{"formula": "hexagonal BaGe3O9Sn", "sg": "P-6c2, No. 188", "xc": "MACE-MPA-0 (machine-learned potential)", "cell volume per atom [A^3/atom]": 15.8, "lab value": "volume 15.04 Å³/atom (diffraction)"}
{"formula": "hexagonal AlGaIn2O6", "sg": "P-6m2, No. 187", "case": "+1.2% biaxial strain in the (0001) plane", "xc": "MACE-MPA-0 (machine-learned potential)", "cell volume per atom [A^3/atom]": 11.8}
{"formula": "tetragonal BaHf4O12PbSr2", "sg": "I4/mmm, No. 139", "case": "+0.5% biaxial strain in the (001) plane", "xc": "r2SCAN", "cell volume per atom [A^3/atom]": 14.1}
{"formula": "hexagonal ordered W0.375Mo0.625N", "sg": "P-6m2, No. 187", "xc": "PBEsol", "cell volume per atom [A^3/atom]": 9.9}
{"formula": "trigonal Al7NbRh3W", "sg": "P312, No. 149", "xc": "PBE", "cell volume per atom [A^3/atom]": 15.3}
{"formula": "tetragonal ordered Sn0.0625Ge0.0625Si0.875", "sg": "P-42m, No. 111", "case": "-1.5% uniaxial strain along [100]", "xc": "GFN1-xTB (tight binding)", "cell volume per atom [A^3/atom]": 22.5}
{"formula": "Ge3Si2C3", "sg": "Pm", "case": "+0.8% biaxial strain in the (100) plane", "xc": "MACE-MPA-0 (machine-learned potential)", "cell volume per atom [A^3/atom]": 14.0}
{"formula": "PdNi3Si4", "sg": "Pm", "case": "-2% uniaxial strain along [001]", "xc": "PET-OMat-S (machine-learned potential)", "cell volume per atom [A^3/atom]": 12.8}